Calculated properties

r2SCAN run on NaFe2BiO6 (R3) finished: energy of formation = -1.45 eV/atom
PET-OMat-S (machine-learned potential) run on Cd2Zn2S3Se (P3m1) finished: bulk modulus = 55 GPa
SevenNet-l3i5+D3(BJ) (machine-learned potential) run on PbZnSeTe (R3m), on the lattice of HgZnSeTe (remark: without LO-TO splitting) finished: top optical phonon = 235 cm-1
PET-OMat-S (machine-learned potential) run on Au3InAl2 (P4/mmm, No. 123) (remark: doubtful: it relaxed to a cell whose proportions differ from the given one's by over 8%; without LO-TO splitting) finished: top optical phonon = 237 cm-1
r²SCAN+D3(BJ) run on Cl (R-3m) finished: volume = 29.1 Å³/atom; vs experimental value: Cl (Cmce): volume = 28.35 Å³/atom (100 K, diffraction)
HSE06 run on aluminum diboride (P6/mmm, No. 191), -0.5% strain applied along the [0001] axis (remark: without LO-TO splitting) finished: top optical phonon = 1014 cm-1; vs experimental value: unstrained AlB2 (hexagonal AlB2-type, P6/mmm): highest zone-centre phonon = 980 cm⁻¹ (Raman scattering)
PET-OMat-S (machine-learned potential) run on Ta5Al (Cmmm, No. 65) (remark: without LO-TO splitting) finished: top optical phonon = 290 cm-1
HSE06 run on Zr2AuAg (P4mm, No. 99) finished: theoretical band gap = 0.00 eV
PBEsol run on TaW2 (Cmme, No. 67) finished: phonon-limited resistivity at 300 K = 6.7 μΩ cm
SevenNet-0 (machine-learned potential) run on Ga2Al3PBi4 (R3m, No. 160) finished: bulk modulus = 41 GPa
PBEsol run on Cs2Na2TiTe4 (C222) (remark: doubtful) finished: mean electronic relative permittivity = 4.731, long-wavelength refractive index (mean over directions) = 2.175
HSE06 run on ZrWC (P-62m) finished: theoretical band gap = 0.00 eV
PBEsol+DMFT run on MnFe7 (Fm-3m, No. 225), with the lattice vectors of MnNi7 finished: largest lasting moment of a d shell in the paramagnet = 1.349 μB, largest instantaneous moment of a d shell = 2.475 μB, mass enhancement of the quasiparticles = 2.399
LDA run on YAu2Si2 (I4/mmm, No. 139), with the lattice vectors of YFe2Si2 (remark: without LO-TO splitting) finished: top optical phonon = 742 cm-1
SevenNet-l3i5 (machine-learned potential) run on MgHg3S2Te2 (Pm, No. 6), (001) plane strained biaxially by -0.8% finished: energy relative to the unstrained cell = 0.674 meV/atom, mean in-plane stress, positive in tension = -0.435 GPa
PBEsol run on In2SSe2 (Imm2, No. 44) finished: bulk modulus = 24 GPa